First-principles data

crystal, space group, system, experimental value, functional, remark, calculated band-gap energy [eV]
PbTi(BO3)2, R-3, -, -, HSE06, -, 4.09
YVO₄, I4₁/amd, -, "band gap = 3.7 eV (phosphor host, Eu activated)", PBE0, -, 5.36
huntite-type YGa3(BO3)4, R32, -, -, HSE06, -, 6.82
h-BN, P6₃/mmc, -, "band gap = 6.0 eV (hexagonal, direct)", HSE06, -, 5.52
La₃GaO₆, Cmc2₁, -, -, r2SCANh, -, 5.31
Sc2(SO4)3, R-3c, -, -, HSE06, -, 6.55
Cs₂K₂OI₂, I4/mmm, -, -, DD-r2SCANH with spin-orbit coupling, -, 4.24
AgMgGaTe3, Cc, -, -, HSE06, -, 1.57
Mg₂GeSiN₄, Pmn2₁, -, -, HSE06, -, 3.97
AgCd₂GaTe₄, I-42m, -, -, DD-r2SCANH with spin-orbit coupling, -, 1.35
Cu₂Al₂SeS₃, C2, -, -, HSE06, -, 2.85
CdAlSbTe, Pmn2₁, -, -, DD-r2SCANH with spin-orbit coupling, -, 1.88
Cs₂RbErO₃, C2/m, -, -, an optimally tuned hybrid, 4f levels left out, 4.72
MgCdZn₂S₄, I-42m, -, -, TASK, -, 3.81
KGaSb₄, Pnma, -, -, HSE06, -, 0.76
Heusler Co₂NbGa, -, -, -, r2SCAN, -, 0.00
MgAgGa, Immm, -, -, r2SCAN, -, 0.00
SrCaPb₂O₆, Pmc2₁, -, -, r2SCAN, -, 1.11
Mg₂CdO₃, P-3m1, start: r²SCAN, -, GW (G0W0@r2SCAN), -, 4.40
ZrGeO4, I41/a, -, -, DD-r2SCANH with spin-orbit coupling, -, 6.64
YScO2(O2), Cm, -, -, HSE06, -, 5.45
Sc2SiTe, R-3m, -, -, HSE06, -, 0.00
åkermanite (Ca₂MgSi₂O₇), -, -, "optical gap = 7.0 eV (roughly, between 10 K and room temperature, from the excitation spectra of Eu²⁺)", DD-RSH-CAM, -, 8.61
Ho₂C₂Te, C2/c, -, -, HSE06, 4f levels left out, 0.00